## Ni3AgCuGa3 [Pmm2]
r²SCAN results
unit-cell parameter a: 2.735 angstrom
cell parameter along the b axis: 7.361 angstrom
unit-cell parameter c: 5.165 angstrom
D_calc: 8.890 g/cm3
average nearest-neighbor distance: 2.456 angstrom
shortest Cu nearest-neighbour distance: 2.523 angstrom

## Ti₂NbAl₉ intermetallic [No. 12], +1% (001) biaxial strain
r²SCAN results
unit-cell parameter a: 9.489 angstrom
cell parameter along the b axis: 3.858 angstrom
unit-cell parameter c: 11.43 angstrom
D_calc: 3.758 g/cm3
average nearest-neighbor distance: 2.706 angstrom
shortest Nb nearest-neighbour distance: 2.723 angstrom

## CdSnO₂ (cadmium tin oxide) [No. 31], uniaxially strained by +1.5% along [010]
r2SCAN+rVV10 results
unit-cell parameter a: 3.262 angstrom
cell parameter along the b axis: 11.46 angstrom
unit-cell parameter c: 3.341 angstrom
D_calc: 6.994 g/cm3
average nearest-neighbor distance: 2.246 angstrom
shortest Sn nearest-neighbour distance: 2.163 angstrom

## RhCo₃Ag₃Cu intermetallic [No. 115], -0.75% (110) biaxial strain
PBEsol results
unit-cell parameter a: 3.830 angstrom
unit-cell parameter c: 7.210 angstrom
D_calc: 10.47 g/cm3
average nearest-neighbor distance: 2.578 angstrom
shortest Rh nearest-neighbour distance: 2.688 angstrom
first-shell Rh bond distance (max.): 2.728 angstrom

## Ni₉ZnGa₂ intermetallic [No. 123]
PBEsol results
unit-cell parameter a: 3.528 angstrom
unit-cell parameter c: 10.57 angstrom
D_calc: 9.248 g/cm3
average nearest-neighbor distance: 2.490 angstrom

## Hf₂Ti₂NbN₅ (hafnium titanium niobium nitride) [No. 166]
r²SCAN results
unit-cell parameter a: 3.116 angstrom
unit-cell parameter c: 37.96 angstrom
D_calc: 9.608 g/cm3
average nearest-neighbor distance: 2.184 angstrom
shortest N nearest-neighbour distance: 2.131 angstrom
first-shell N bond distance (max.): 2.251 angstrom

## 2H-Ge
r²SCAN results
unit-cell parameter a: 3.995 angstrom
unit-cell parameter c: 6.597 angstrom
D_calc: 5.290 g/cm3
average nearest-neighbor distance: 2.452 angstrom
shortest Ge nearest-neighbour distance: 2.452 angstrom
first-shell Ge bond distance (max.): 2.468 angstrom
experiment: Ge (Fd-3m): density 5.323 g/cm³ (at STP); Ge (P63/mmc): a = 3.986, c = 6.577 Å (nanostructure, synchrotron X-ray diffraction)

## Fe₄CoNi₁₅ intermetallic [No. 123]
r²SCAN results
unit-cell parameter a: 3.502 angstrom
unit-cell parameter c: 17.64 angstrom
D_calc: 8.928 g/cm3
average nearest-neighbor distance: 2.476 angstrom
shortest Ni nearest-neighbour distance: 2.476 angstrom
first-shell Ni bond distance (max.): 2.488 angstrom

## Ag₂MoBr₆ (silver molybdenum bromide) [No. 148]
r2SCAN+rVV10 results
unit-cell parameter a: 6.867 angstrom
unit-cell parameter c: 17.83 angstrom
D_calc: 5.414 g/cm3
average nearest-neighbor distance: 2.623 angstrom

## Rb₂KNb₃O₉ (rubidium potassium niobium oxide) [No. 156], pressure: 6 GPa
HSE06 results
unit-cell parameter a: 5.643 angstrom
unit-cell parameter c: 6.936 angstrom
D_calc: 5.492 g/cm3
average nearest-neighbor distance: 2.056 angstrom
shortest Nb nearest-neighbour distance: 1.877 angstrom
first-shell Nb bond distance (max.): 1.882 angstrom

## Zr8SiC3 [R-3m]
r²SCAN results
unit-cell parameter a: 6.739 angstrom
unit-cell parameter c: 17.36 angstrom
D_calc: 5.791 g/cm3
average nearest-neighbor distance: 2.324 angstrom
shortest Zr nearest-neighbour distance: 2.295 angstrom
first-shell Zr bond distance (max.): 2.544 angstrom

## LiSn₂Cl₅ (lithium tin chloride) [No. 1]
PBEsol results
unit-cell parameter a: 5.539 angstrom
cell parameter along the b axis: 6.504 angstrom
unit-cell parameter c: 6.786 angstrom
D_calc: 3.276 g/cm3
average nearest-neighbor distance: 2.548 angstrom
shortest Cl nearest-neighbour distance: 2.466 angstrom

## LaY2Co2B2O3 [I4/mmm], -0.5% biaxial strain in the (001) plane
r²SCAN results
unit-cell parameter a: 3.507 angstrom
unit-cell parameter c: 20.41 angstrom
D_calc: 6.672 g/cm3
average nearest-neighbor distance: 2.076 angstrom
shortest Y nearest-neighbour distance: 2.522 angstrom
first-shell Y bond distance (max.): 2.858 angstrom

## NbMoN₂ (niobium molybdenum nitride) [No. 166], pressure: 9 GPa
r²SCAN results
unit-cell parameter a: 3.111 angstrom
unit-cell parameter c: 14.56 angstrom
D_calc: 8.848 g/cm3
average nearest-neighbor distance: 2.167 angstrom
shortest Mo nearest-neighbour distance: 2.170 angstrom
first-shell Mo bond distance (max.): 2.170 angstrom

## EuAgTeF [No. 129], uniaxially strained by -3% along [110]
PBEsol results
unit-cell parameter a: 4.164 angstrom
unit-cell parameter c: 9.638 angstrom
D_calc: 8.082 g/cm3
average nearest-neighbor distance: 2.679 angstrom
shortest Te nearest-neighbour distance: 2.861 angstrom
first-shell Te bond distance (max.): 2.861 angstrom

## HfGeO₄ [No. 65]
HSE06 results
unit-cell parameter a: 6.473 angstrom
cell parameter along the b axis: 6.615 angstrom
unit-cell parameter c: 3.040 angstrom
D_calc: 8.041 g/cm3
average nearest-neighbor distance: 1.928 angstrom
shortest O nearest-neighbour distance: 1.878 angstrom

## Pb₅SnS₃Te₃ [No. 156], uniaxially strained by -1.2% along [0001]
HSE06 results
unit-cell parameter a: 4.407 angstrom
unit-cell parameter c: 21.26 angstrom
D_calc: 7.588 g/cm3
average nearest-neighbor distance: 3.077 angstrom
shortest Sn nearest-neighbour distance: 2.947 angstrom
first-shell Sn bond distance (max.): 3.153 angstrom

## MnCo₂Zn₃ intermetallic [No. 65], +0.5% (001) biaxial strain
PBEsol results
unit-cell parameter a: 3.636 angstrom
cell parameter along the b axis: 10.90 angstrom
unit-cell parameter c: 3.641 angstrom
D_calc: 8.494 g/cm3
average nearest-neighbor distance: 2.548 angstrom
shortest Co nearest-neighbour distance: 2.552 angstrom

## PdNi₂B (palladium nickel boride) [No. 63], -0.5% (001) biaxial strain
r²SCAN results
unit-cell parameter a: 2.951 angstrom
cell parameter along the b axis: 8.278 angstrom
unit-cell parameter c: 6.724 angstrom
D_calc: 9.489 g/cm3
average nearest-neighbor distance: 2.087 angstrom
shortest Pd nearest-neighbour distance: 2.255 angstrom

## Pt₂Au₃ intermetallic [No. 166], pressure: 2 GPa
r²SCAN results
unit-cell parameter a: 2.835 angstrom
unit-cell parameter c: 35.34 angstrom
D_calc: 19.87 g/cm3
average nearest-neighbor distance: 2.835 angstrom
shortest Au nearest-neighbour distance: 2.835 angstrom
first-shell Au bond distance (max.): 2.913 angstrom

## Ti₇C₂N₅ [No. 12]
r²SCAN results
unit-cell parameter a: 10.00 angstrom
cell parameter along the b axis: 3.016 angstrom
unit-cell parameter c: 9.053 angstrom
D_calc: 5.245 g/cm3
average nearest-neighbor distance: 2.116 angstrom
interaxial angle β in the conventional cell: 95.80 °

## C₂₉H₂₃OP [No. 9], pressure: 1 GPa
rVV10 results
unit-cell parameter a: 15.40 angstrom
cell parameter along the b axis: 9.354 angstrom
unit-cell parameter c: 14.81 angstrom
D_calc: 1.368 g/cm3
average nearest-neighbor distance: 1.149 angstrom
shortest O nearest-neighbour distance: 1.512 angstrom
experiment: C29H23OP (Cc): a = 15.88, b = 9.954, c = 15.133 Å (single crystal, 273 K, single-crystal X-ray diffraction, on the paper's own axes)

## Ge4Si5C3 [Pm]
r²SCAN results
unit-cell parameter a: 6.193 angstrom
cell parameter along the b axis: 3.583 angstrom
unit-cell parameter c: 8.685 angstrom
D_calc: 4.025 g/cm3
average nearest-neighbor distance: 2.047 angstrom
interaxial angle β in the conventional cell: 90.10 °

## TaW4MoN6 [P-6m2]
r²SCAN results
unit-cell parameter a: 2.878 angstrom
unit-cell parameter c: 17.30 angstrom
D_calc: 14.68 g/cm3
average nearest-neighbor distance: 2.182 angstrom

## Sr₂HfNbSe₆ (strontium hafnium niobium selenide) [No. 123]
r²SCAN results
unit-cell parameter a: 5.134 angstrom
unit-cell parameter c: 10.26 angstrom
D_calc: 5.653 g/cm3
average nearest-neighbor distance: 2.771 angstrom

## Ba₂ZnBi₂ intermetallic [No. 72]
r²SCAN results
unit-cell parameter a: 7.349 angstrom
cell parameter along the b axis: 14.46 angstrom
unit-cell parameter c: 7.146 angstrom
D_calc: 6.628 g/cm3
average nearest-neighbor distance: 3.080 angstrom
experiment: a = 7.28, b = 14.325, c = 7.089 Å (200 K, diffraction, on the paper's own axes)

## Nb₃B₄ (niobium boride) [No. 71], uniaxially strained by +3.6% along [100]
r²SCAN results
unit-cell parameter a: 3.257 angstrom
cell parameter along the b axis: 3.269 angstrom
unit-cell parameter c: 14.03 angstrom
D_calc: 7.158 g/cm3
average nearest-neighbor distance: 2.080 angstrom
shortest B nearest-neighbour distance: 1.790 angstrom
experiment: Nb3B4 (Immm): a = 3.137, b = 3.305, c = 14.82 Å (diffraction, on the paper's own axes); unstrained Nb3B4 (Immm): density 7.277 g/cm³ (X-ray density)

## SnGeSSe₃ [No. 156]
HSE06+D3 results
unit-cell parameter a: 3.655 angstrom
unit-cell parameter c: 24.92 angstrom
D_calc: 5.302 g/cm3
average nearest-neighbor distance: 2.580 angstrom
shortest S nearest-neighbour distance: 2.483 angstrom
first-shell S bond distance (max.): 2.564 angstrom

## Ni₂Se₃S [No. 12]
r2SCAN+D3(BJ) results
unit-cell parameter a: 11.50 angstrom
cell parameter along the b axis: 3.495 angstrom
unit-cell parameter c: 11.43 angstrom
D_calc: 6.230 g/cm3
average nearest-neighbor distance: 2.330 angstrom
interaxial angle β in the conventional cell: 116.3 °

## GdH₃ (gadolinium hydride) [No. 194]
PBEsol results
unit-cell parameter a: 3.680 angstrom
unit-cell parameter c: 6.579 angstrom
D_calc: 6.897 g/cm3
average nearest-neighbor distance: 2.074 angstrom
shortest H nearest-neighbour distance: 2.023 angstrom
first-shell H bond distance (max.): 2.474 angstrom
experiment: a = 3.75, c = 6.69 Å (Na3As type); GdH3 (hexagonal): density 6.57 g/cm³

## CdHfF6 [R-3]
PBEsol results
unit-cell parameter a: 5.927 angstrom
unit-cell parameter c: 14.60 angstrom
D_calc: 4.542 g/cm3
average nearest-neighbor distance: 2.030 angstrom

## CoAg₆Al intermetallic [No. 123], +0.75% (001) biaxial strain
PBEsol results
unit-cell parameter a: 4.015 angstrom
unit-cell parameter c: 7.804 angstrom
D_calc: 9.679 g/cm3
average nearest-neighbor distance: 2.787 angstrom
shortest Al nearest-neighbour distance: 2.824 angstrom
first-shell Al bond distance (max.): 2.839 angstrom